| Formula | Space group | Case | experiment | Method | Remark | Result |
|---|---|---|---|---|---|---|
| Ta2Ti2CN3 | P3m1, #156 | - | - | MACE-MPA-0 (machine-learned potential) | - | elastic constant C44 41.98 GPa; Poisson's ratio (Hill average) 0.344; longitudinal speed of sound in a polycrystal 6.581 km/s; transverse speed of sound in a polycrystal 3.207 km/s; elastic Debye temperature 488.7 K |
| NaLiCdO2 | C2/m, #12 | +0.75% (001) biaxial strain | - | DFT-PBEsol | - | calculated smallest direct gap 1.046 eV |
| TaMoW8 | P-1, #2 | - | - | PET-MAD-S 1.6 (machine-learned potential) | - | bulk modulus 220 GPa |
| TaPd | P4/nmm, #129 | +3% (001) biaxial strain | - | DFT (LDA) | - | density of states within about 0.2 eV of the Fermi level 0.619 states/eV per atom; mean Fermi velocity 4.068 10⁵ m/s |
| Nb3Te2 | I4/mmm, #139 | - | - | rev-vdW-DF2 | - | lowest optical phonon at the zone centre (negative if imaginary) 50.81 cm⁻¹ |
| HfZrSe2Te2 | Cm, #8 | -3% (100) biaxial strain | - | r2SCAN+D3(BJ)-ATM | - | density of states within about 0.2 eV of the Fermi level 0.200 states/eV per atom; energy relative to the unstrained cell 17.38 meV/atom; mean in-plane stress, positive in tension -3.434 GPa |
| ordered Si0.5Sn0.5 | Cm, #8 | external pressure of 3 GPa | - | DFT-HSE06 | - | volume 25.7 Å³/atom |
| La2Pd2GeAs | P-6m2, #187 | external pressure of 2 GPa | - | OFR2 | - | density of states within about 0.2 eV of the Fermi level 0.571 states/eV per atom |
| HfRhCuAl | F-43m, #216 | - | - | DFT-r2SCAN | - | density of states within about 0.2 eV of the Fermi level 0.551 states/eV per atom; mean Fermi velocity 4.475 10⁵ m/s; Drude plasma energy (mean over directions) 4.550 eV; resistivity times mean free path, ρλ (mean over directions) 11.35 10⁻¹⁶ Ω m² |
| cubic cadmium peroxide | Pa-3, #205 | -2.4% (110) biaxial strain | - | DFT-r2SCAN | - | static dielectric constant 9.1 |
| hafnium orthosilicate (HfSiO4) | P-42_1m, #113 | - | - | GW (G0W0 from HSE06) | - | calculated smallest direct gap 5.478 eV |
| La4O4BrClI2 | I4mm, #107 | - | - | AM05 | doubtful: it relaxed to a cell whose proportions differ from the given one's by over 8% | hole mass (harmonic mean over directions) 0.821 m_e; energy of mixing from La2O2ClI and La2O2BrI in the P4mm structure 0.109 meV/atom |
| Na2LiO3 | Cm, #8 | - | - | DFT-PBEsol | without LO-TO splitting | highest zone-center phonon frequency 882 cm-1 |
| K2GeH6 | P-3m1, #164 | - | - | rMS-RPBEl | - | mean electron effective mass 0.45 m_e |
| FeAl | Pm-3m | - | ordered moment 0 μB (for Fe) | DFT-r2SCAN | - | density of states within about 0.4 eV of the Fermi level 1.030 states/eV per atom; spin polarisation near the Fermi level -79.49 %; largest spin moment on one atom 0.857 μB |
| AlB2-type BaGa2 | P6/mmm | - | - | DFT-r2SCAN | - | volume 28.8 Å³/atom |
| YLaSi2 | Pmc2_1, #26 | lattice fixed to that of CaLaSi2 | - | DFT-r2SCAN | - | electron-phonon coupling constant λ 0.413; electrons' mean free path at 300 K 3.954 nm |
| Mg2ZrS2O2 | Cm | - | - | DFT-r2SCAN | - | mean electronic relative permittivity 4.475; long-wavelength refractive index (mean over directions) 2.115 |
| V2MoMn | P4/mmm | - | - | AM05 | - | density of states within about 0.4 eV of the Fermi level 0.683 states/eV per atom |
| Li3SeO4F | P-43m | - | - | DFT-HSE06 | - | formation energy -1.72 eV/atom |
| Cd2Ge2AsP3 | C2, #5 | -2% uniaxial deformation along [100] | - | PET-OMat-S (machine-learned potential) | - | energy relative to the unstrained cell 2.142 meV/atom; uniaxial stress, positive in tension -1.409 GPa |
| Hf2N2Se | Immm, #71 | - | - | DFT (LDA) | - | lowest optical phonon at the zone centre (negative if imaginary) 48.79 cm⁻¹; mean electronic relative permittivity 8.716; long-wavelength refractive index (mean over directions) 2.952 |
| LiTlTiF6 | P312, #149 | - | - | RS-DDH | - | calculated smallest direct gap 6.864 eV |
| W2AlGaS8 | Cm, #8 | - | - | DFT-PBEsol | - | density of states within about 0.4 eV of the Fermi level 0.190 states/eV per atom |